{"compound": "rocksalt sodium fluoride", "space_group": "Fm-3m, No. 225", "system": "+1% (111) biaxial strain", "expt.": "unstrained NaF (NaCl structure, Fm-3m): band gap 11.6 eV", "method": "GW (G0W0@PBE)", "calculated bandgap [eV]": 10.32}
{"compound": "GaTe", "space_group": "P63mc", "expt.": "GaTe (C2/m): volume 29.94 Å³/atom (diffraction)", "method": "PBE+D3(BJ)", "cell volume per atom [Å3/atom]": 29.9}
{"compound": "wurtzite InN", "space_group": "P63mc", "system": "-4.5% biaxial strain in the (10-10) plane, other dimensions held", "method": "PET-OMat-S (machine-learned potential)", "energy relative to the unstrained structure [meV atom⁻¹]": 61.83, "average in-plane stress (tensile positive) [GPa]": -14.91}
{"compound": "Rb2NaFeF5", "space_group": "P4/mbm", "method": "PBE+U", "maximum local spin moment [μ_B]": 3.770}
{"compound": "monoclinic InGa4AlP6", "space_group": "Cm, No. 8", "system": "+1.5% (100) biaxial strain", "method": "HSE06@PBE", "calculated bandgap [eV]": 1.98}
{"compound": "orthorhombic ZrVN2", "space_group": "Imm2, No. 44", "method": "PET-OMat-S (machine-learned potential)", "bulk elastic modulus [GPa]": 242}
{"compound": "monoclinic In2Al4P3As3", "space_group": "Cm, No. 8", "method": "HSE06@PBE", "calculated direct band gap [eV]": 2.321}
{"compound": "omeiite (OsAs2)", "method": "DFT (PBEsol)", "bulk elastic modulus [GPa]": 186}
{"compound": "orthorhombic TlCoSb", "space_group": "Pna2_1, No. 33", "method": "DFT (PBE)", "cell volume per atom [Å3/atom]": 21.8}
{"compound": "tetragonal niobium(III) nitride", "space_group": "I4_1md, No. 109", "expt.": "NbN (Fm-3m): volume 10.50 Å³/atom (diffraction)", "method": "DFT (PBE)", "cell volume per atom [Å3/atom]": 11.0}
{"compound": "tetragonal Pb2GaNbO6", "space_group": "P4/mmm, No. 123", "method": "DFT (PBE)", "cell parameter a [Å]": 4.017, "cell parameter along the c axis [Å]": 8.054, "calculated density [g/cm^3]": 8.600, "average distance from each atom to its closest neighbor [Å]": 2.132}
{"compound": "In3Ga4P7", "space_group": "R3m", "method": "GFN1-xTB (tight binding)", "Hill-averaged shear modulus GH [GPa]": 32.95, "Young's modulus E in the Hill approximation [GPa]": 85.57, "C11 [GPa]": 116.7, "C12 [GPa]": 46.87, "C13 [GPa]": 43.23, "C33 [GPa]": 137.6}
{"compound": "tetragonal ordered Mg0.75Zn0.25O", "space_group": "P4/mmm, No. 123", "method": "DFT (PBEsol)", "calculated direct band gap [eV]": 3.456}
{"compound": "GeSb2Se2Te2", "system": "sheet, +2.25% uniaxial strain along a shortest lattice vector, other dimensions held", "method": "HSE06 hybrid DFT", "remark": "doubtful: the step to a band edge, which was taken from another method's bands, may not hold here", "calculated direct band gap [eV]": 1.090}
{"compound": "orthorhombic Mn4Sb2O9", "space_group": "Pbam, No. 55", "method": "PBE+U", "maximum local spin moment [μ_B]": 4.250}
{"compound": "monoclinic TeSe11", "space_group": "C2, No. 5", "system": "+2.4% (001) biaxial strain, out-of-plane dimension fixed", "method": "PBE+D3(BJ)", "energy relative to the unstrained structure [meV atom⁻¹]": 3.511, "average in-plane stress (tensile positive) [GPa]": 0.934}